First-principles data

r²SCAN predicts that NdCo2Ga5 (Immm) (remark: 4f moments left out) has a magnetic moment of 0.00 μB/atom.
r²SCAN gives Fe7Ir (Im-3m) a magnetic moment of 2.50 μB/atom.
r²SCAN gives NbTaCuS4 (P3m1) a magnetic moment of 0.00 μB/atom.
r2SCAN+rVV10 gives SnPtY2 (P21/m) a magnetic moment of 0.00 μB/atom.
r²SCAN predicts that Ni2In-type Rb2S has a magnetic moment of 0.00 μB/atom.
r²SCAN predicts that Y4GeS3 (R-3m) has a magnetic moment of 0.00 μB/atom.
HSE06 gives ErBO3 (C2/c) (remark: 4f moments left out) a magnetic moment of 0.00 μB/atom.
HSE06 predicts that rosiaite-type MnSb2O6 has a magnetic moment of 0.00 μB/atom. In experiments on it, the saturation moment per atom is 0.5444 μB (powder, in a saturating field, 2.4 K, pulsed-field magnetisation up to 25 T).
r²SCAN predicts that Ga6Co6Y (Immm) (remark: the magnetic order is undecided) has a magnetic moment of 0.00 μB/atom.
r²SCAN predicts that Th5PSe4 (I4/mmm) has a magnetic moment of 0.00 μB/atom.
r2SCAN+rVV10 gives SiTe (R-3m) a magnetic moment of 0.00 μB/atom.
r²SCAN predicts that primitive tetragonal Rh4YB4 has a magnetic moment of 0.00 μB/atom.
r²SCAN gives Na2Sc2Sb2O (I4/mmm) a magnetic moment of 0.00 μB/atom.
r2SCAN+rVV10 gives Cs2Se3 (Cmc21) a magnetic moment of 0.00 μB/atom.
r2SCAN+rVV10 gives Sc2Ba2O5 (Ima2) a magnetic moment of 0.00 μB/atom.
r²SCAN predicts that Ga4Pt6La (P-6m2) has a magnetic moment of 0.00 μB/atom.